Relaxed structures from a DFT study of Rh on Si's site in Si2CN4 (Aea2)

They can include metastable forms and reference structures, such as a clean host or a free molecule. Learned potentials proposed many of the starting structures, and made any amorphous part.

A periodic cell (C12N48RhSi23, charge -1), relaxed in r2SCAN with forces of up to 0.14 eV/Å left:
84
Lattice="10.9346 0 0 5.4673 -6.963 -7.2743 5.4673 6.963 -7.2743" pbc="T T T"
C 16.379 0.028 -14.313
C 10.985 -0.183 -13.803
N 11.147 0.911 -13.316
N 13.65 -1.21 -11.951
N 19.312 -1.211 -11.89
C 19.144 -0.011 -11.907
N 18.953 1.18 -11.865
C 13.654 -0.006 -11.844
N 13.661 1.19 -11.675
Si 15.829 -2.657 -9.754
Si 13.174 -4.166 -9.723
Si 7.607 -4.051 -9.7
Si 10.444 -2.836 -9.738
Si 11.465 2.82 -9.699
Si 16.978 2.886 -9.727
Si 14.195 4.118 -9.712
Si 8.766 4.259 -9.73
N 15.81 -0.959 -9.614
N 10.779 -1.191 -9.493
C 10.908 0.009 -9.478
C 16.298 0.138 -9.534
N 11.023 1.21 -9.392
N 16.77 1.243 -9.405
N 17.153 -3.389 -9.057
N 11.662 -3.79 -8.977
N 8.958 -3.255 -8.983
N 14.373 -3.192 -8.982
N 12.992 3.133 -8.952
N 7.534 3.32 -8.969
N 15.713 3.773 -8.969
N 10.274 3.865 -8.972
Rh 6.019 -4.584 -7.428
Si 11.481 -4.118 -7.294
Si 8.735 -2.855 -7.313
Si 14.265 -2.875 -7.294
Si 7.702 2.816 -7.328
Si 13.134 2.771 -7.277
Si 15.893 4.089 -7.283
Si 10.418 4.168 -7.281
C 8.235 -0.012 -7.173
N 8.152 1.194 -7.167
N 8.328 -1.213 -7.135
N 11.047 -5.738 -7.047
N 13.876 -1.239 -7.011
C 13.669 -0.054 -7.04
N 13.451 1.135 -7.007
N 5.355 5.679 -7.037
N 10.767 5.794 -6.971
N 10.284 -3.114 -6.554
N 6.174 3.073 -6.559
N 8.895 3.792 -6.559
N 7.637 -3.884 -6.517
N 13.002 -3.808 -6.549
N 15.734 -3.271 -6.536
N 11.625 3.184 -6.536
N 14.374 3.718 -6.541
Si 13.172 -4.134 -4.867
Si 4.997 -2.89 -4.902
Si 10.409 -2.783 -4.87
Si 6.026 2.76 -4.872
Si 14.229 4.116 -4.878
Si 8.711 4.164 -4.893
Si 7.7 -4.199 -4.848
Si 11.454 2.863 -4.847
N 5.381 -1.244 -4.651
N 10.745 -1.142 -4.595
C 5.511 -0.05 -4.626
C 10.877 0.057 -4.608
N 10.993 1.258 -4.555
N 5.635 1.152 -4.532
N 10.252 3.904 -4.164
N 6.198 -3.806 -4.083
N 11.653 -3.734 -4.129
N 8.906 -3.166 -4.116
N 3.452 -3.145 -4.114
N 7.551 3.123 -4.135
N 13.023 3.116 -4.142
N 4.822 3.771 -4.142
N 8.298 -1.229 -2.159
N 2.952 -1.019 -2.235
C 8.195 -0.028 -2.183
C 2.531 0.1 -2.072
N 8.086 1.174 -2.141
N 2.087 1.235 -1.874

A periodic cell (C12N48RhSi23, charge +1), relaxed in r2SCAN with forces of up to 0.12 eV/Å left:
84
Lattice="10.9346 0 0 5.4673 -6.963 -7.2743 5.4673 6.963 -7.2743" pbc="T T T"
C 21.664 -0.167 -14.286
C 16.397 0.014 -14.302
N 13.754 -1.216 -11.857
N 19.293 -1.192 -11.893
C 13.65 -0.015 -11.871
C 19.152 0.008 -11.89
N 13.53 1.184 -11.824
N 19.008 1.204 -11.832
Si 13.164 -4.186 -9.711
Si 7.704 -4.145 -9.714
Si 10.458 -2.815 -9.721
Si 15.829 -2.722 -9.733
Si 11.475 2.812 -9.694
Si 16.998 2.837 -9.728
Si 14.225 4.123 -9.689
Si 8.772 4.194 -9.704
C 16.401 0.051 -9.462
N 10.781 -1.191 -9.418
N 16.025 -1.093 -9.415
C 10.929 0.006 -9.447
N 11.065 1.203 -9.409
N 16.763 1.195 -9.442
N 11.663 -3.787 -8.96
N 17.159 -3.572 -9.022
N 8.956 -3.239 -8.977
N 12.997 3.157 -8.955
N 7.544 3.256 -8.951
N 15.736 3.716 -8.955
N 10.281 3.824 -8.956
N 14.385 -3.225 -8.948
Rh 5.896 -4.352 -7.316
Si 11.486 -4.147 -7.284
Si 8.766 -2.829 -7.317
Si 14.17 -2.793 -7.299
Si 7.729 2.791 -7.3
Si 13.136 2.818 -7.276
Si 15.904 3.984 -7.281
Si 10.423 4.164 -7.272
N 8.295 -1.23 -7.105
C 8.243 -0.024 -7.134
N 8.191 1.18 -7.115
N 11.075 -5.753 -7.013
N 13.742 -1.198 -7.04
C 13.629 0.003 -7.048
N 13.503 1.197 -6.994
N 5.441 5.617 -7
N 10.771 5.784 -6.978
N 15.919 -5.93 -6.926
N 7.608 -3.843 -6.524
N 13.009 -3.803 -6.535
N 10.276 -3.15 -6.542
N 15.713 -3.035 -6.511
N 6.195 3.05 -6.536
N 11.639 3.194 -6.52
N 8.904 3.789 -6.536
N 14.384 3.758 -6.532
Si 13.172 -4.134 -4.854
Si 10.42 -2.795 -4.86
Si 8.738 4.147 -4.867
Si 14.238 4.151 -4.86
Si 7.703 -4.157 -4.829
Si 4.985 -2.789 -4.807
Si 6.034 2.791 -4.841
Si 11.478 2.835 -4.844
N 10.776 -1.165 -4.601
C 10.915 0.032 -4.609
N 11.046 1.231 -4.551
N 5.411 -1.198 -4.5
C 5.502 0.003 -4.534
N 5.585 1.203 -4.492
N 6.174 -3.812 -4.107
N 11.653 -3.755 -4.12
N 8.912 -3.171 -4.096
N 3.449 -3.143 -4.105
N 7.557 3.137 -4.112
N 13.032 3.141 -4.118
N 4.835 3.818 -4.131
N 10.273 3.851 -4.123
N 2.987 -1.108 -2.205
C 8.235 -0.033 -2.162
N 8.045 1.155 -2.174
N 8.431 -1.221 -2.08
C 2.637 0.035 -2.113
N 2.251 1.185 -1.957

A periodic cell (C12N48RhSi23, charge +1, atomic moments summing to 1.6 μB), relaxed in r2SCAN with forces of up to 0.11 eV/Å left:
84
Lattice="10.9346 0 0 5.4673 -6.963 -7.2743 5.4673 6.963 -7.2743" pbc="T T T"
C 16.446 -0.006 -14.31
N 13.424 1.189 -12.114
C 13.654 0.015 -11.953
N 19.237 -1.233 -11.857
C 19.144 -0.028 -11.868
N 13.863 -1.158 -11.764
N 19.05 1.175 -11.819
Si 7.731 -4.157 -9.677
Si 13.144 -4.183 -9.72
Si 10.458 -2.807 -9.716
Si 15.837 -2.763 -9.695
Si 11.481 2.82 -9.696
Si 16.991 2.821 -9.692
Si 14.225 4.114 -9.68
Si 8.776 4.185 -9.693
C 10.956 0.006 -9.474
N 11.081 1.204 -9.455
N 10.829 -1.191 -9.432
C 16.435 0.014 -9.402
N 16.735 1.178 -9.394
N 16.13 -1.152 -9.339
N 11.648 -3.791 -8.951
N 17.142 -3.68 -8.999
N 8.943 -3.175 -8.962
N 14.372 -3.245 -8.949
N 12.997 3.152 -8.939
N 7.542 3.26 -8.936
N 15.731 3.72 -8.934
N 10.283 3.81 -8.941
N 15.693 -5.903 -7.437
Rh 5.967 -4.42 -7.26
Si 11.476 -4.165 -7.277
Si 14.174 -2.855 -7.285
Si 8.814 -2.726 -7.306
Si 13.13 2.767 -7.263
Si 7.724 2.883 -7.269
Si 15.869 4.047 -7.262
Si 10.455 4.158 -7.257
C 15.96 6.848 -7.224
N 8.485 -1.102 -7.091
C 13.626 -0.056 -7.055
C 8.32 0.091 -7.078
N 11.014 -5.764 -7.015
N 13.723 -1.257 -7.02
N 13.517 1.143 -7.033
N 8.173 1.282 -7.01
N 5.274 5.695 -6.974
N 10.939 5.752 -6.996
N 13.001 -3.858 -6.523
N 7.576 -3.626 -6.517
N 10.293 -3.148 -6.524
N 15.691 -3.11 -6.497
N 11.623 3.127 -6.501
N 6.196 3.16 -6.523
N 14.362 3.715 -6.512
N 8.913 3.883 -6.521
Si 7.699 -4.11 -4.861
Si 13.178 -4.171 -4.839
Si 4.963 -2.79 -4.822
Si 10.443 -2.828 -4.836
Si 6.034 2.825 -4.849
Si 11.477 2.794 -4.814
Si 14.214 4.12 -4.845
Si 8.762 4.187 -4.836
C 5.498 0.015 -4.594
C 10.924 -0.005 -4.554
N 5.618 1.212 -4.583
N 5.372 -1.184 -4.542
N 10.797 -1.203 -4.549
N 11.045 1.195 -4.487
N 6.179 -3.784 -4.107
N 11.658 -3.807 -4.095
N 3.442 -3.157 -4.089
N 8.931 -3.216 -4.079
N 13.032 3.096 -4.084
N 7.547 3.193 -4.112
N 4.814 3.805 -4.115
N 10.287 3.831 -4.095
N 7.94 1.131 -2.269
N 2.988 -1.118 -2.186
C 8.191 -0.044 -2.22
N 8.441 -1.22 -2.114
C 2.69 0.035 -2.054
N 2.371 1.198 -1.856

A periodic cell (C12N48RhSi23, charge +3, atomic moments summing to 1.5 μB), relaxed in r2SCAN with forces of up to 0.21 eV/Å left:
84
Lattice="10.9346 0 0 5.4673 -6.963 -7.2743 5.4673 6.963 -7.2743" pbc="T T T"
C 11.491 -0.094 -14.259
C 16.357 -0.023 -14.284
N 19.052 1.278 -11.966
N 13.83 -1.295 -11.923
C 19.167 0.078 -11.901
N 19.295 -1.119 -11.784
C 13.643 -0.113 -11.819
N 13.43 1.069 -11.663
Si 7.738 -4.133 -9.811
Si 13.157 -4.177 -9.691
Si 10.448 -2.793 -9.705
Si 15.86 -2.769 -9.707
Si 11.482 2.796 -9.661
Si 16.938 2.845 -9.719
Si 8.743 4.131 -9.682
Si 14.202 4.166 -9.726
C 16.435 0.023 -9.464
N 16.286 -1.177 -9.429
C 10.938 0.001 -9.361
N 16.571 1.217 -9.439
N 10.768 -1.193 -9.309
N 11.106 1.193 -9.335
N 11.63 -3.812 -8.964
N 17.169 -3.74 -9.033
N 8.928 -3.251 -8.986
N 14.329 -3.093 -8.963
N 10.263 3.812 -8.961
N 15.738 3.837 -8.963
N 7.519 3.184 -8.948
N 12.997 3.214 -8.949
Rh 6.344 -5.154 -7.645
Si 13.963 -2.656 -7.355
Si 11.429 -4.189 -7.295
Si 8.693 -2.912 -7.313
Si 7.673 2.708 -7.288
Si 13.176 2.933 -7.27
Si 10.391 4.127 -7.265
Si 15.918 4.105 -7.29
C 8.029 -0.158 -7.075
N 7.926 1.042 -7.086
N 11.151 -5.808 -6.995
N 15.795 -4.369 -6.956
N 8.107 -1.37 -7.016
N 13.953 -1.061 -6.967
C 13.782 0.142 -7
N 13.646 1.328 -6.961
N 5.567 5.792 -7.025
N 10.609 5.77 -6.968
N 10.199 -3.224 -6.551
N 14.392 3.951 -6.552
N 7.677 -4.132 -6.548
N 12.895 -3.675 -6.531
N 6.166 3.135 -6.528
N 11.656 3.217 -6.528
N 8.91 3.63 -6.527
N 15.501 -3.308 -6.437
Si 13.12 -4.076 -4.863
Si 10.361 -2.822 -4.877
Si 11.513 2.801 -4.867
Si 8.749 4.039 -4.866
Si 14.249 4.25 -4.86
Si 7.683 -4.29 -4.795
N 5.456 -1.202 -4.793
Si 6 2.813 -4.838
Si 4.993 -2.781 -4.711
N 10.65 -1.175 -4.693
C 5.488 0.008 -4.692
C 10.932 -0.004 -4.673
N 5.518 1.201 -4.562
N 11.221 1.166 -4.589
N 13.076 3.159 -4.184
N 6.153 -3.85 -4.096
N 11.62 -3.733 -4.106
N 8.874 -3.246 -4.111
N 3.425 -3.103 -4.102
N 7.534 3.087 -4.1
N 10.27 3.735 -4.084
N 4.834 3.866 -4.121
N 8.364 -1.169 -2.253
N 2.913 -1.145 -2.195
C 8.267 0.026 -2.177
C 2.606 -0.003 -2.107
N 8.192 1.227 -2.036
N 2.245 1.179 -1.948

A periodic cell (C12N48RhSi23, charge -3), relaxed in r2SCAN with forces of up to 0.14 eV/Å left:
84
Lattice="10.9346 0 0 5.4673 -6.963 -7.2743 5.4673 6.963 -7.2743" pbc="T T T"
C 21.301 -0.034 -14.484
C 16.458 -0.005 -14.309
N 13.263 1.272 -12.202
C 13.622 0.129 -12.031
N 19.298 -1.223 -11.875
C 19.165 -0.024 -11.873
N 13.992 -1.017 -11.824
N 19.012 1.169 -11.786
N 17.064 3.055 -11.33
Si 7.819 -4.295 -9.76
Si 13.184 -4.129 -9.689
Si 10.447 -2.823 -9.709
Si 11.446 2.865 -9.681
Si 14.205 4.089 -9.684
N 10.884 -1.19 -9.581
C 10.98 0.01 -9.557
Si 16.919 2.66 -9.644
Si 8.67 4.107 -9.581
Si 16.04 -3.094 -9.512
N 11.083 1.212 -9.495
C 16.556 -0.212 -9.364
N 16.601 1.012 -9.374
N 17.181 -4.329 -9.293
N 16.521 -1.415 -9.307
N 8.93 -3.174 -8.977
N 11.662 -3.779 -8.923
N 14.395 -3.22 -8.904
N 7.491 3.08 -8.87
N 12.952 3.183 -8.908
N 15.708 3.669 -8.935
N 10.21 3.756 -8.866
N 15.505 -5.86 -7.347
Si 8.793 -2.684 -7.321
N 13.377 -1.213 -7.308
N 8.871 -0.96 -7.332
Si 15.887 4.176 -7.278
Rh 5.757 -4.182 -7.247
Si 11.487 -4.132 -7.243
Si 14.169 -2.759 -7.232
C 13.45 -0.02 -7.163
Si 13.126 2.805 -7.236
Si 7.687 2.854 -7.177
Si 10.425 4.14 -7.208
C 8.462 0.142 -7.08
N 11.098 -5.769 -7.007
N 13.507 1.179 -6.987
N 5.323 5.762 -6.99
N 10.897 5.755 -7.008
N 8.099 1.262 -6.785
N 12.984 -3.8 -6.465
N 7.475 -3.246 -6.498
N 10.269 -3.181 -6.501
N 6.162 3.198 -6.495
N 11.617 3.153 -6.465
N 14.366 3.769 -6.545
N 8.894 3.884 -6.46
N 15.544 -2.671 -6.317
Si 7.528 -3.966 -4.987
Si 14.239 4.117 -4.879
Si 13.147 -4.167 -4.795
Si 10.389 -2.903 -4.802
Si 11.495 2.779 -4.761
Si 6.057 2.862 -4.827
Si 8.81 4.27 -4.762
Si 4.831 -2.639 -4.702
N 11.109 1.115 -4.664
C 10.946 -0.076 -4.598
N 5.785 1.218 -4.574
N 10.781 -1.274 -4.491
C 5.432 0.086 -4.35
N 13.097 3.077 -4.175
N 8.871 -3.264 -4.069
N 5.093 -1.043 -4.076
N 7.542 3.312 -4.066
N 4.806 3.774 -4.1
N 6.116 -3.614 -4.032
N 3.348 -3.181 -3.962
N 10.289 3.774 -4.027
N 7.973 1.152 -2.352
C 8.214 -0.027 -2.261
N 3.109 1.121 -2.346
N 8.425 -1.215 -2.158
C 2.938 -0.063 -2.171
N 2.792 -1.247 -1.946

A periodic cell (C12N48RhSi23, charge -3, atomic moments summing to 1.7 μB), relaxed in r2SCAN with forces of up to 0.42 eV/Å left:
84
Lattice="10.9346 0 0 5.4673 -6.963 -7.2743 5.4673 6.963 -7.2743" pbc="T T T"
C 16.374 0.059 -14.372
C 10.788 -0.013 -13.757
N 10.575 0.826 -12.888
N 19.355 -1.184 -11.869
N 13.788 -1.14 -11.914
C 19.072 -0.013 -11.89
C 13.641 0.06 -11.834
N 18.693 1.131 -11.827
N 13.513 1.246 -11.678
Si 7.681 -4.159 -9.749
Si 13.172 -4.088 -9.724
Si 15.947 -2.864 -9.692
Si 10.412 -2.79 -9.738
Si 16.934 2.826 -9.718
Si 11.504 2.873 -9.734
Si 8.738 4.113 -9.713
Si 14.244 4.18 -9.71
N 10.76 -1.144 -9.525
C 10.951 0.047 -9.526
C 16.41 0.002 -9.481
N 16.496 1.213 -9.455
N 16.313 -1.197 -9.449
N 11.137 1.237 -9.443
N 17.1 -3.916 -9.159
N 11.655 -3.72 -8.979
N 8.925 -3.193 -8.986
N 14.376 -3.129 -8.991
N 7.531 3.131 -8.962
N 13.011 3.222 -8.955
N 10.265 3.804 -8.953
N 15.754 3.823 -8.963
Rh 5.777 -4.941 -7.302
Si 11.495 -4.079 -7.299
Si 8.722 -2.879 -7.287
Si 14.255 -2.792 -7.283
Si 7.682 2.807 -7.281
Si 13.175 2.858 -7.283
Si 10.412 4.181 -7.288
Si 15.942 4.266 -7.289
N 13.612 -1.183 -7.167
N 11.036 -5.706 -7.09
N 8.385 -1.196 -7.107
C 8.235 -0.006 -7.071
C 13.572 0.018 -7.11
N 5.446 5.818 -7.062
N 10.772 5.822 -7.055
N 8.099 1.198 -6.978
N 13.508 1.226 -7.002
N 13.017 -3.809 -6.552
N 10.325 -3.065 -6.57
N 6.169 3.167 -6.553
N 8.893 3.814 -6.558
N 14.405 3.825 -6.57
N 7.668 -3.885 -6.529
N 15.702 -2.985 -6.524
N 11.652 3.242 -6.547
Si 13.138 -4.167 -4.87
Si 7.681 -4.104 -4.903
Si 4.927 -2.81 -4.898
Si 10.417 -2.765 -4.876
Si 6.042 2.82 -4.881
Si 11.495 2.894 -4.856
Si 8.751 4.214 -4.882
Si 14.253 4.159 -4.899
N 11.058 1.264 -4.666
N 10.787 -1.131 -4.58
C 10.929 0.066 -4.648
N 5.721 1.192 -4.592
C 5.429 0.016 -4.547
N 5.132 -1.145 -4.433
N 13.057 3.169 -4.186
N 6.208 -3.658 -4.092
N 11.635 -3.724 -4.113
N 3.443 -3.276 -4.081
N 8.924 -3.13 -4.101
N 7.552 3.217 -4.131
N 4.824 3.788 -4.137
N 10.269 3.885 -4.15
C 2.788 -0.028 -2.285
N 2.75 1.173 -2.347
N 2.842 -1.235 -2.187
N 8.377 -1.155 -2.163
C 8.216 0.039 -2.203
N 8.027 1.23 -2.195

A periodic cell (C12N48RhSi23, charge -2, atomic moments summing to 0.8 μB), relaxed in r2SCAN:
84
Lattice="10.9346 0 0 5.4673 -6.963 -7.2743 5.4673 6.963 -7.2743" pbc="T T T"
C 16.455 0.003 -14.316
N 13.319 1.257 -12.097
C 13.651 0.103 -11.971
N 19.28 -1.223 -11.871
C 19.154 -0.023 -11.867
N 13.985 -1.053 -11.805
N 19.013 1.172 -11.785
Si 7.754 -4.204 -9.702
Si 13.178 -4.138 -9.703
Si 10.451 -2.813 -9.711
Si 16.937 2.723 -9.661
Si 11.462 2.86 -9.693
Si 14.223 4.116 -9.671
Si 15.97 -2.97 -9.623
N 10.873 -1.18 -9.556
Si 8.699 4.125 -9.625
C 10.977 0.019 -9.537
N 11.087 1.22 -9.473
C 16.471 -0.122 -9.391
N 16.571 1.088 -9.407
N 16.372 -1.321 -9.32
N 17.151 -4.04 -9.098
N 8.942 -3.155 -8.969
N 11.667 -3.77 -8.933
N 14.41 -3.249 -8.917
N 7.516 3.102 -8.899
N 12.974 3.181 -8.925
N 15.726 3.71 -8.926
N 10.235 3.785 -8.901
N 15.386 -5.944 -7.347
Si 11.493 -4.129 -7.255
Si 8.799 -2.718 -7.304
Si 13.132 2.793 -7.254
Si 15.882 4.14 -7.258
Si 14.2 -2.815 -7.248
N 13.518 -1.232 -7.231
N 8.772 -1.009 -7.244
Si 7.697 2.853 -7.208
Si 10.431 4.155 -7.237
C 15.787 6.864 -7.175
Rh 5.885 -4.5 -7.099
C 13.524 -0.033 -7.134
C 8.417 0.121 -7.051
N 11.084 -5.76 -7.023
N 13.51 1.171 -6.997
N 10.9 5.763 -7.003
N 5.311 5.732 -6.933
N 8.105 1.267 -6.81
N 12.996 -3.817 -6.484
N 7.539 -3.429 -6.494
N 10.297 -3.156 -6.504
N 11.619 3.15 -6.494
N 6.172 3.182 -6.506
N 14.36 3.749 -6.527
N 8.897 3.887 -6.494
N 15.637 -2.885 -6.41
Si 7.616 -3.996 -4.927
Si 14.222 4.117 -4.859
Si 13.161 -4.167 -4.812
Si 10.424 -2.863 -4.813
Si 4.877 -2.695 -4.776
Si 11.49 2.798 -4.804
Si 6.05 2.859 -4.836
Si 8.788 4.253 -4.804
C 10.954 -0.039 -4.577
N 5.756 1.222 -4.577
N 11.096 1.157 -4.599
N 10.81 -1.237 -4.502
C 5.441 0.068 -4.442
N 5.129 -1.082 -4.244
N 11.624 -3.863 -4.066
N 6.144 -3.66 -4.063
N 8.911 -3.217 -4.059
N 13.046 3.114 -4.126
N 7.541 3.298 -4.081
N 4.802 3.779 -4.102
N 10.284 3.798 -4.078
N 3.384 -3.174 -4.014
N 7.943 1.147 -2.376
C 8.2 -0.023 -2.257
N 2.905 1.166 -2.254
C 2.845 -0.034 -2.156
N 8.428 -1.204 -2.122
N 2.801 -1.236 -1.999

A periodic cell (C12N48RhSi23, charge -2, atomic moments summing to 2.6 μB), relaxed in r2SCAN with forces of up to 0.24 eV/Å left:
84
Lattice="10.9346 0 0 5.4673 -6.963 -7.2743 5.4673 6.963 -7.2743" pbc="T T T"
C 16.41 0.044 -14.337
C 21.448 -0.238 -14.134
N 19.352 -1.192 -11.9
N 13.907 -1.126 -11.876
C 19.124 -0.008 -11.884
C 13.656 0.054 -11.81
N 18.861 1.164 -11.787
N 13.406 1.225 -11.67
Si 7.724 -4.19 -9.746
Si 13.197 -4.096 -9.693
Si 15.949 -2.885 -9.705
Si 10.428 -2.805 -9.711
Si 16.947 2.77 -9.703
Si 11.48 2.873 -9.725
Si 8.708 4.11 -9.666
Si 14.247 4.166 -9.676
N 10.738 -1.149 -9.507
C 10.931 0.041 -9.511
C 16.439 -0.05 -9.474
N 11.114 1.234 -9.459
N 16.521 1.158 -9.46
N 16.348 -1.247 -9.43
N 17.125 -3.932 -9.166
N 11.678 -3.729 -8.952
N 8.933 -3.209 -8.967
N 12.987 3.228 -8.953
N 14.416 -3.161 -8.943
N 7.531 3.084 -8.93
N 10.248 3.8 -8.943
N 15.753 3.75 -8.944
Si 11.519 -4.09 -7.274
Si 8.751 -2.892 -7.276
Si 14.186 -2.71 -7.275
N 13.424 -1.165 -7.295
Si 7.722 2.753 -7.251
Si 13.153 2.856 -7.283
Si 15.949 4.067 -7.262
Si 10.407 4.178 -7.28
Rh 5.754 -4.489 -7.18
C 13.481 0.032 -7.169
N 11.121 -5.728 -7.052
N 8.365 -1.233 -7.088
C 8.289 -0.036 -7.052
N 8.234 1.172 -6.957
N 13.517 1.231 -7.001
N 10.763 5.813 -7.02
N 5.561 5.598 -6.87
N 15.505 -6.101 -6.787
N 7.678 -3.881 -6.486
N 13.03 -3.782 -6.51
N 10.321 -3.11 -6.533
N 15.639 -2.725 -6.458
N 6.18 3.011 -6.53
N 11.641 3.232 -6.537
N 8.889 3.822 -6.534
N 14.398 3.79 -6.549
Si 11.506 2.857 -4.855
Si 14.259 4.142 -4.878
Si 8.765 4.205 -4.857
Si 13.15 -4.153 -4.84
Si 7.67 -4.1 -4.846
Si 10.426 -2.793 -4.844
Si 4.893 -2.69 -4.808
Si 6.061 2.81 -4.831
N 10.799 -1.165 -4.552
C 10.956 0.03 -4.622
N 11.108 1.225 -4.638
N 5.773 1.198 -4.455
C 5.458 0.041 -4.358
N 5.15 -1.111 -4.178
N 13.059 3.154 -4.165
N 11.629 -3.78 -4.094
N 6.154 -3.671 -4.107
N 3.416 -3.216 -4.051
N 8.919 -3.143 -4.073
N 7.56 3.236 -4.095
N 4.835 3.791 -4.117
N 10.283 3.839 -4.145
N 2.763 1.145 -2.307
C 2.762 -0.056 -2.216
C 8.266 0.032 -2.18
N 8.045 1.214 -2.227
N 2.766 -1.26 -2.078
N 8.474 -1.156 -2.093

A periodic cell (C12N48RhSi23, atomic moments summing to 0.8 μB), relaxed in r2SCAN with forces of up to 0.13 eV/Å left:
84
Lattice="10.9346 0 0 5.4673 -6.963 -7.2743 5.4673 6.963 -7.2743" pbc="T T T"
C 16.377 0.034 -14.308
C 10.887 -0.199 -13.957
N 13.669 -1.216 -11.908
N 19.293 -1.208 -11.931
C 13.634 -0.01 -11.86
C 19.142 -0.007 -11.912
N 18.977 1.187 -11.839
N 13.588 1.191 -11.747
Si 13.166 -4.183 -9.719
Si 7.657 -4.083 -9.714
Si 10.453 -2.812 -9.742
Si 15.825 -2.682 -9.747
Si 11.462 2.829 -9.703
Si 16.995 2.855 -9.734
Si 14.215 4.113 -9.699
Si 8.766 4.241 -9.726
N 10.792 -1.177 -9.477
N 15.876 -1.013 -9.523
C 10.906 0.024 -9.474
C 16.345 0.096 -9.503
N 11.005 1.226 -9.406
N 16.799 1.209 -9.427
N 11.663 -3.774 -8.974
N 17.158 -3.464 -9.048
N 8.959 -3.228 -8.987
N 14.387 -3.231 -8.965
N 12.991 3.139 -8.958
N 7.54 3.3 -8.966
N 15.726 3.722 -8.963
N 10.279 3.872 -8.97
Rh 5.987 -4.466 -7.381
Si 11.485 -4.123 -7.293
Si 8.761 -2.826 -7.317
Si 14.231 -2.849 -7.294
Si 7.718 2.808 -7.323
Si 13.12 2.779 -7.281
Si 15.898 4.008 -7.283
Si 10.414 4.181 -7.279
C 8.249 -0.007 -7.164
N 8.196 1.198 -7.157
N 8.307 -1.211 -7.123
N 11.035 -5.73 -7.036
N 13.834 -1.231 -7.023
C 13.635 -0.043 -7.048
N 13.418 1.143 -7.012
N 5.417 5.602 -7
N 10.771 5.801 -6.97
N 10.292 -3.11 -6.552
N 6.184 3.032 -6.554
N 8.892 3.802 -6.552
N 7.651 -3.861 -6.523
N 13.01 -3.817 -6.546
N 15.734 -3.154 -6.531
N 11.621 3.196 -6.533
N 14.377 3.705 -6.546
N 5.387 -5.994 -6.336
Si 13.176 -4.14 -4.863
Si 4.991 -2.839 -4.869
Si 10.419 -2.779 -4.865
Si 6.028 2.764 -4.86
Si 11.461 2.857 -4.85
Si 14.233 4.125 -4.885
Si 8.716 4.158 -4.883
Si 7.705 -4.167 -4.84
N 5.397 -1.222 -4.583
N 10.775 -1.146 -4.588
C 5.498 -0.024 -4.575
C 10.892 0.054 -4.603
N 10.997 1.256 -4.551
N 5.588 1.179 -4.493
N 6.188 -3.803 -4.1
N 11.655 -3.744 -4.131
N 8.913 -3.164 -4.107
N 3.452 -3.144 -4.114
N 7.553 3.12 -4.128
N 13.029 3.124 -4.139
N 4.83 3.798 -4.148
N 10.257 3.889 -4.148
N 2.948 -1.046 -2.243
C 8.211 -0.039 -2.163
N 8.379 -1.232 -2.107
C 2.57 0.086 -2.092
N 8.043 1.155 -2.148
N 2.16 1.229 -1.897

A periodic cell (C12N48RhSi23, charge +2, atomic moments summing to 0.8 μB), relaxed in r2SCAN:
84
Lattice="10.9346 0 0 5.4673 -6.963 -7.2743 5.4673 6.963 -7.2743" pbc="T T T"
C 16.425 -0.004 -14.309
N 13.508 1.184 -11.99
N 19.255 -1.195 -11.868
C 13.656 -0.011 -11.919
C 19.153 0.009 -11.882
N 13.79 -1.203 -11.803
N 19.054 1.211 -11.838
Si 7.738 -4.164 -9.714
Si 13.143 -4.19 -9.711
Si 10.454 -2.797 -9.717
Si 15.826 -2.755 -9.727
Si 11.476 2.817 -9.689
Si 16.99 2.812 -9.719
Si 14.231 4.132 -9.686
Si 8.76 4.172 -9.688
N 10.76 -1.181 -9.388
C 10.951 0.008 -9.437
C 16.435 0.005 -9.424
N 11.139 1.196 -9.417
N 16.748 1.162 -9.441
N 16.112 -1.156 -9.329
N 11.652 -3.774 -8.952
N 17.157 -3.64 -9.013
N 8.944 -3.211 -8.971
N 14.383 -3.246 -8.944
N 7.533 3.228 -8.944
N 12.986 3.2 -8.949
N 15.726 3.682 -8.943
N 10.269 3.799 -8.948
N 15.922 -5.918 -7.279
Rh 5.893 -4.3 -7.261
Si 11.483 -4.164 -7.281
Si 8.794 -2.779 -7.321
Si 14.137 -2.781 -7.306
Si 7.719 2.819 -7.282
Si 13.127 2.823 -7.274
Si 15.883 3.981 -7.272
Si 10.424 4.154 -7.265
C 16.16 6.806 -7.164
N 8.36 -1.192 -7.053
N 13.684 -1.195 -7.084
C 8.257 0.011 -7.083
C 13.619 0.01 -7.083
N 8.162 1.208 -7.064
N 11.081 -5.768 -7.011
N 13.544 1.207 -7.034
N 5.361 5.633 -7
N 10.829 5.763 -6.998
N 13.003 -3.804 -6.528
N 7.561 -3.734 -6.524
N 10.268 -3.177 -6.532
N 15.684 -3.008 -6.491
N 6.189 3.087 -6.519
N 11.624 3.16 -6.514
N 8.896 3.819 -6.527
N 14.369 3.76 -6.52
Si 10.425 -2.814 -4.852
Si 8.74 4.152 -4.853
Si 7.696 -4.144 -4.827
Si 13.169 -4.141 -4.848
Si 4.963 -2.77 -4.777
Si 6.022 2.811 -4.83
Si 11.479 2.809 -4.836
Si 14.221 4.16 -4.849
N 10.792 -1.189 -4.605
C 10.931 0.008 -4.593
N 5.422 -1.188 -4.495
C 5.492 0.017 -4.541
N 5.56 1.216 -4.519
N 11.067 1.206 -4.512
N 6.161 -3.813 -4.113
N 11.646 -3.788 -4.111
N 8.908 -3.18 -4.092
N 3.431 -3.135 -4.093
N 7.547 3.149 -4.108
N 13.027 3.135 -4.106
N 4.822 3.832 -4.121
N 10.274 3.83 -4.112
N 2.959 -1.143 -2.162
C 8.248 -0.027 -2.17
N 7.97 1.142 -2.182
N 8.538 -1.195 -2.087
C 2.667 0.017 -2.098
N 2.353 1.185 -1.957
